Q: What does r2SCAN give for Fe₅Co₆Ga [Cmmm, #65]?
A: The compression modulus is 203 GPa.

Q: What does HSE06+D3 give for OsCl₄ [Cmmm, #65] (+2% biaxial strain in the (001) plane, other dimensions held)?
A: The maximum local spin moment is 1.477 μ_B, the elastic strain energy is 0.540 meV atom⁻¹ and the direction-averaged in-plane stress σip (positive for tension) is 0.327 GPa.

Q: What does PET-MAD-S 1.6 (machine-learned potential) give for HfSi₄C₄Sn [Cm, #8] (+1.5% biaxial strain in the (001) plane)?
A: The elastic strain energy is 5.437 meV atom⁻¹ and the direction-averaged in-plane stress σip (positive for tension) is 4.173 GPa.

Task: estimate the r2SCAN result for ZnHgSeTe [Pmm2].
Answer: calculated smallest direct gap 0.191 eV

Task: estimate the LDA result for Ti2Co3Al [P4/mmm] (-2.25% biaxial strain in the (001) plane).
Answer: electronic DOS in a window of about ±0.2 eV centered on the Fermi energy 1.073 states/eV per atom and maximum local spin moment 0.000 μ_B

Q: What does LDA give for Mn₂Ge [P6₃/mmc, #194] (-3% uniaxial strain along [0001])?
A: The electronic DOS in a window of about ±0.2 eV centered on the Fermi energy is 1.185 states/eV per atom, the spin polarisation near the Fermi level is 8.20 % and the maximum local spin moment is 1.661 μ_B.

Task: estimate the PBEsol result for Ca₂PbO₃ [P-3m1, #164] (remark: doubtful).
Answer: average electron effective mass 1.06 m₀

Q: What does PBEsol give for ordered GeTe₀.₅S₁.₅ [C2, #5] (-1% uniaxial strain along [010])?
A: The threshold energy for strong absorption (10 per micrometer) is 2.007 eV, the reflectance (589 nm) is 34.40 %, the n at 589 nm is 3.712, the k (589 nm) is 0.655, the n at 193 nm is 1.937 and the k (193 nm) is 1.914.

Task: estimate the PBEsol result for Li2Tl2SiS6 [Cc] (remark: without LO-TO splitting).
Answer: top zone-centre optical mode 556 cm^-1

Q: What does PET-OMat-S (machine-learned potential) give for D019 WCo₃ (+1.6% biaxial strain in the (10-10) plane)?
A: The elastic strain energy is 8.770 meV atom⁻¹ and the direction-averaged in-plane stress σip (positive for tension) is 7.403 GPa.

Q: What does EAM (force field) give for Fe₂CoPt [P-6m2, #187]?
A: The G_VRH is 40.00 GPa, the Young's modulus E in the Hill approximation is 111.0 GPa, the c11 is 227.1 GPa, the c12 is 172.7 GPa, the c13 is 104.1 GPa and the c33 is 273.2 GPa.

Task: estimate the HSE06 result for CuCd₂GaTe₄ [Pmn2₁, #31].
Answer: calculated VBM–CBM gap 1.3 eV

Task: estimate the PBEsol result for Rb₂ReF₆ [P-3m1, #164] (on the lattice of K2ReF6).
Answer: c44 24.92 GPa, maximum local spin moment 2.315 μ_B, ν (Hill average) 0.310, speed of sound (longitudinal, polycrystalline) 3.632 km/s, speed of sound (shear waves, polycrystal) 1.905 km/s and Debye temperature from elastic constants 257.6 K

Task: estimate the PBEsol result for Ti₂FeCo₂ [Immm, #71] (-1% uniaxial strain along [001]).
Answer: unit-cell parameter a 3.897 Å, unit-cell edge length b 4.682 Å, c lattice constant 6.952 Å, density 7.055 g/cm³, average nearest-neighbour interatomic distance 2.310 Å and min. Fe–1NN distance 2.306 Å

Task: estimate the LDA result for B1 ZnPo.
Answer: electronic DOS in a window of about ±0.2 eV centered on the Fermi energy 0.588 states/eV per atom, ⟨vF⟩ 7.443 10⁵ m/s, G_VRH 22.35 GPa, Young's modulus E in the Hill approximation 59.85 GPa, ν (Hill average) 0.339 and speed of sound (longitudinal, polycrystalline) 3.138 km/s

Task: estimate the PBEsol result for TaTiSi4 [P2/c] (+1.5% biaxial strain in the (100) plane).
Answer: cell volume per atom 14 Å³/atom

Q: What does PET-OMat-S (machine-learned potential) give for Ti₃MoCu₂ [P-3m1, #164]?
A: The G_VRH is 34.15 GPa, the Young's modulus E in the Hill approximation is 94.64 GPa, the c11 is 203.7 GPa, the c12 is 122.3 GPa, the c13 is 93.57 GPa and the c33 is 217.3 GPa.

Q: What does PET-OMAD-S (machine-learned potential) give for Pd5SnPb [P4/mmm]?
A: The cell volume per atom is 17 Å³/atom.

Q: What does PBEsol give for ordered Y₂Si₀.₅Ge₀.₅Te [Imma, #74] (Imma order with 46% unlike pairs)?
A: The formation enthalpy is -1.2 eV/atom.

Task: estimate the HSE03 result for W₂CoIrSi₂ [R-3m, #166].
Answer: electronic DOS in a window of about ±0.2 eV centered on the Fermi energy 0.499 states/eV per atom

Task: estimate the r2SCAN result for chalcopyrite ZnGeAs₂ (+1.6% uniaxial strain along [100]).
Answer: elastic strain energy 1.461 meV atom⁻¹ and uniaxial stress σ (positive in tension) 1.314 GPa

Q: What does PBEsol give for Fe2Co3Cu3 [P-4m2] (-2% uniaxial strain along [110])?
A: The unit-cell parameter a is 3.516 Å, the c lattice constant is 7.030 Å, the density is 9.155 g/cm³, the average nearest-neighbour interatomic distance is 2.461 Å, the min. Fe–1NN distance is 2.458 Å and the d_max from Fe to its first coordination shell is 2.514 Å.

Task: estimate the r2SCAN+D3(BJ) result for InSbSeTe₂ [R3m, #160] (at 2 GPa).
Answer: median energy of optical transitions 2.200 eV

Task: estimate the HSE06 result for MgBeZn₄S₆ [Cm, #8].
Answer: calculated VBM–CBM gap 3.9 eV

Q: What does r2SCAN+D3(BJ) give for C₆H₁₃ClN₂ [Cmc2₁, #36] (at 2 GPa) (remark: doubtful: two programs disagree under rVV10)?
A: The unit-cell edge length b is 9.972 Å.
In experiments on C6H13ClN2 (Cmc21), a = 7.368, b = 10.076, c = 10.227 Å (295 K, diffraction, on the paper's own axes).

Q: What does HSE06 give for V₃W₂Al [P4/mmm, #123] (remark: without LO-TO splitting)?
A: The top zone-centre optical mode is 354 cm^-1.

Q: What does EV93 give for anti-ThCr2Si2-type Gd₂BiO₂ (+4.5% shear strain between [001] and [100])?
A: The calculated VBM–CBM gap is 0.0 eV.

Q: What does TM give for HfSn₂S₅Se [Cm, #8] (remark: doubtful: it includes the strain energy of another functional's geometry)?
A: The formation enthalpy is -0.9 eV/atom.

Q: What does PBEsol give for Ca₂Ge₃O₈ [C2/m, #12]?
A: The formation enthalpy is -2.3 eV/atom.

Q: What does PBEsol give for Mn₂SnAl [P4/mmm, #123] (remark: doubtful: the cell is unstable against strain in DFT)?
A: The c11 is 64.13 GPa, the c12 is 125.4 GPa, the c13 is 61.12 GPa, the c33 is 250.6 GPa and the c44 is 51.13 GPa.

Task: estimate the r2SCAN result for Co₆Ga₅Al [Cmmm, #65].
Answer: electronic DOS in a window of about ±0.4 eV centered on the Fermi energy 0.563 states/eV per atom

Q: What does CAM-B3LYP+SOC give for NaLuTe₂ [P6₃/mmc, #194]?
A: The calculated smallest direct gap is 5.281 eV, the G_VRH is 10.94 GPa, the Young's modulus E in the Hill approximation is 29.50 GPa, the c11 is 70.27 GPa, the c12 is 17.76 GPa and the c13 is 14.25 GPa.